{"formula": "K3TaNb2O9", "sg": "Cm", "case": "+2% equibiaxial strain in (001)", "xc": "PBEsol", "electron effective mass [electron masses]": 0.50}
{"formula": "Pb2STe", "sg": "Pm", "xc": "LDA", "hole mass (harmonic mean over directions) [m_e]": 0.163}
{"formula": "Gd2PrCu2", "sg": "R-3", "xc": "PBE+U", "formation energy [eV per atom]": -0.10}
{"formula": "InAlSb2", "sg": "P3m1", "case": "+1.2% biaxial strain in the (0001) plane", "xc": "PBE", "lowest optical phonon at the zone centre (negative if imaginary) [cm⁻¹]": 37.05}
{"formula": "rutile GeO2", "sg": "P42/mnm", "case": "-1.5% uniaxial strain along [001]", "xc": "rigid-ion Morse (force field)", "energy relative to the unstrained cell [meV/atom]": 3.217, "uniaxial stress, positive in tension [GPa]": -7.396}
{"formula": "Ba2H6CoO6", "sg": "P21/c", "case": "+1.2% equibiaxial strain in (010)", "xc": "PBE", "theoretical band gap [eV]": 0.72}
{"formula": "PtSe2", "case": "2D sheet, under an in-plane biaxial strain of +2.4%", "xc": "PBEsol", "electron affinity [eV]": 4.46}
{"formula": "LuScAl2O6", "sg": "Imm2", "case": "constrained to the LaScAl2O6 lattice", "xc": "HSE06", "theoretical smallest direct gap [eV]": 5.358}
{"formula": "AlB7P8", "sg": "Fmm2", "xc": "PBE+D3(BJ)", "formation energy [eV per atom]": 0.15}
{"formula": "Hf3Pt", "sg": "P63/mmc", "case": "at a pressure of 5 GPa", "xc": "rSCAN", "density of states within about 0.2 eV of the Fermi level [states/eV per atom]": 0.904}
{"formula": "TiTa5Ru6", "sg": "P2/m", "xc": "r2SCAN", "formation energy [eV per atom]": -0.48}
{"formula": "GaAl3O6", "sg": "R3", "xc": "HSE06@PBE", "theoretical band gap [eV]": 6.67, "observed": "GaAl3O6 (alloy, R-3c): band gap = 7.88 eV (film, XPS energy-loss onset)"}